Calculated properties

At the the learned potential PET-MAD, at its own relaxed structure and not DFT's level, strontium peroxide (No. 139) shows a volume V after geometry optimisation with a machine-learned force field of 13.97 Å^3/atom, an E_f (MLIP energies, MLIP-relaxed geometries) of -2.108 eV per atom and an energy relative to competing phases from a machine-learning potential at its own optimized geometries of 5 meV per atom. As measured, it has a volume of 13.76 Å³/atom (diffraction) and a formation enthalpy of -633.4 kJ/mol (298 K).
At the r2SCAN level, Cu2 Hf2 O5 (No. 2) shows a cell volume per atom of 12 Å^3/atom.
At the r2SCAN level, magnesium aluminate (No. 11) shows a mass density of 2.80 g/cc and a cohesive energy of 6.05 eV per atom. Experiment gives MgAl2O4 (Fd-3m) a cohesive energy of 6.101 eV per atom. Experiment gives MgAl2O4 (spinel) a density of 3.6 g/cm³ (polycrystal, true density of electrofused product, pores excluded).
According to r²SCAN+D4, Ge3 Sb4 (No. 215) has a formation energy of 0.1 eV per atom.
According to r2SCAN, SrNbWO6 (Pnma) has a net magnetization of 0.0 μ_B/atom.
At the r²SCAN+DMFT at 600 K with a fixed double counting level, Co9 Hf1 Ta2 (No. 164) (double counting: fixed, bands: r2scan, kelvin: 600) shows a magnetic-ion contribution to the states at the poorer edge of the DMFT gap (0 if there is no gap or a wide band sets it) of 0.00 %.
According to r2SCAN, Al1 Au1 O6 W1 (No. 12) has a net magnetization of 0.0 μ_B/atom.
According to r2SCAN, B1 Fe1 Pd3 (No. 221) has a net magnetization of 0.0 μ_B/atom.
According to r2SCAN, C2 Hf3 Ir1 (No. 194) has a net magnetization of 0.0 μ_B/atom.
At the derived from DFT (r²SCAN) level, CsK2Si2NH4F20 (P21) (start: r²SCAN) shows an E_g (r2SCAN starting point of G0W0) of 4.46 eV.
According to r²SCAN+U, the Hf1 Mn1 O3(11-20) surface (No. 161) has an ionization potential of 5.7 eV.
At the r2SCAN level, Ti3Mo4C5 (R-3m) shows a mass density of 7.25 g/cc, a cohesive energy of 6.82 eV per atom and a total density of states (TDOS) at E_F of 0.333 per eV per atom.
According to r²SCAN+rVV10, PtV2Te3 (C2/m) has a net magnetization of 0.0 μ_B/atom.
According to r²SCAN+U, F6 Fe1 La1 (No. 12) has a mass density of 4.67 g/cc.
According to r²SCAN+U, Cr2 O6 U1 (No. 136) has a maximum local magnetic moment of 2.42 μ_B, a magnetization of 0.68 T and an E(lowest non-FM order) − E(FM) of 5 meV per magnetic atom.
At the r2SCAN level, Fe8 Ga4 V3 W1 (No. 221) shows a maximum local magnetic moment of 2.16 μ_B, a magnetization of 0.00 T and an absolute spin polarisation at the Fermi level of 0.00 %.
At the r²SCAN+U+rVV10 level, Al1 Se3 Ti1 (No. 11) shows a cell volume per atom of 23 Å^3/atom.
According to r2SCAN, Ge1 O4 Tc1 (No. 65) has a shear elastic modulus of 116 GPa and a Young's modulus (Y) of 300 GPa.
At the r2SCAN level, Al3 Ni2 Pa1 (No. 191) shows a bulk modulus K of 146 GPa.
According to r2SCAN, B1 N3 Zn3 (No. 198) has a formation energy of -0.3 eV per atom.
At the r²SCAN+rVV10 level, Mg1 O5 Sb1 Sc1 (No. 9) shows a mass density of 4.84 g/cc, a formation energy with respect to competing phases of 50 meV per atom and a cohesive energy of 5.58 eV per atom.
According to r²SCAN+rVV10, NiC (P-3m1) has a cell volume per atom of 9 Å^3/atom.
According to r²SCAN+rVV10, BiRuTaO7 (P21) has a maximum local magnetic moment of 1.38 μ_B, a magnetization of 0.00 T and an E(lowest non-FM order) − E(FM) of -70 meV per magnetic atom.
According to r²SCAN with spin-orbit coupling, self-consistent, Fe6 Ga4 Ir3 Mn3 (No. 8) has a self-consistent r2SCAN magnetocrystalline anisotropy constant K of 0.75 MJ/m³ and a MAE per magnetic atom (r2SCAN, self-consistent) of 0.109 meV.